Formula	Symmetry	System	Theory	Remark	Result	experimental value
Li2TiO3	Immm, No. 71	[001], [100] shear strain component = +2.25%	rigid-ion Morse (force field)	-	E(ε) − E(0) 0.553 meV per atom; τ 0.883 GPa	-
Pb2ScTaO6	Amm2	-	LDA+U	doubtful	average electron effective mass 1.29 mₑ	-
BiSbSe2Te	-	free-standing 2D crystal, -1% in-plane biaxial strain	SCAN	-	conduction band minimum below the vacuum level 4.8 eV	-
ZnSiN2	P-6m2, No. 187	at 3 GPa	rev-vdW-DF2	-	volume per atom 12 Å^3/atom	-
ordered WS1.5Se0.5	Cm, No. 8	(100) in-plane biaxial strain of +1%	PBE0	-	calculated direct band gap 2.772 eV	-
Ba2CaMoO6	I4/m, No. 87	-	LDA	-	lowest Γ-point phonon frequency excluding acoustic modes (imaginary reported as negative) 51.39 1/cm; mean high-frequency relative permittivity 4.935; zero-frequency electronic refractive index (directional average) 2.221; birefringence (ne − no) 0.014	-
ordered GaSe0.25S0.75	Pm, No. 6	-	PET-OMat-S (machine-learned potential)	-	ΔHf -0.6 eV per atom	-
ordered In0.5Ga0.5Te0.5Se0.5	P2/m, No. 10	at 1 GPa	GGA-PBE	-	volume per atom 26 Å^3/atom	-
ordered In0.5Ga0.5N	Pmc2_1, No. 26	uniaxial [010] strain of -0.75%	GGA-PBEsol	-	lowest Γ-point phonon frequency excluding acoustic modes (imaginary reported as negative) 88.62 1/cm	-
MgZn2O3	Imm2, No. 44	-	HSE06@PBE	-	calculated band gap Eg 3.3 eV	MgZn2O3 (alloy, P63mc): band gap = 3.99 eV (film, optical transmission)
TaVN2	Imm2, No. 44	-	GGA-PBEsol	-	density of electronic states g(E) within roughly 0.2 eV on either side of the Fermi level 0.095 states/eV per atom	-
Co4Ni3Cu	Pmmm, No. 47	at 2 GPa	r²SCAN	-	magnetization M 1.2 μ_B/atom	-